Fe₄Co intermetallic [C2/m] by EAM (force field) => volume 12 Å³ per atom
cobalt nickel silicide CoNiSi₂ [P2₁] by PBEsol => volume 11 Å³ per atom
Ru₄Cu₃Al₃ intermetallic [C2/m] by r²SCAN => volume 13 Å³ per atom
cesium gold sulfide CsAu₃S₂ [P3̄m1] by PBE (remark: doubtful) => volume 33 Å³ per atom; vs experiment: volume 28.11 Å³/atom (diffraction)
TlAl intermetallic [R3̄m] by MACE-MPA-0 (machine-learned potential) => volume 25 Å³ per atom
tetragonal tin monoxide by vdW-DF-C09 => volume 18 Å³ per atom; vs experiment: volume 17.48 Å³/atom (diffraction)
As3 Ga1 In5 Sb3 [Pm] by PBEsol => volume 30 Å³ per atom
HfZrTiSiO8 [Imm2] by MACE-MPA-0 (machine-learned potential) => volume 11 Å³ per atom
monoclinic cobalt diarsenide by PBEsol => volume 15 Å³ per atom; vs experiment: volume 15.42 Å³/atom (diffraction)
CoNiAl₂ intermetallic [P4/mmm] by PBE => volume 12 Å³ per atom
magnesium nickel oxide Mg₃NiO₄ [Pm3̄m] by PBEsol (remark: not the ground state) => volume 9 Å³ per atom
Al3P2As [P3m1] by MACE-MPA-0 (machine-learned potential) => volume 21 Å³ per atom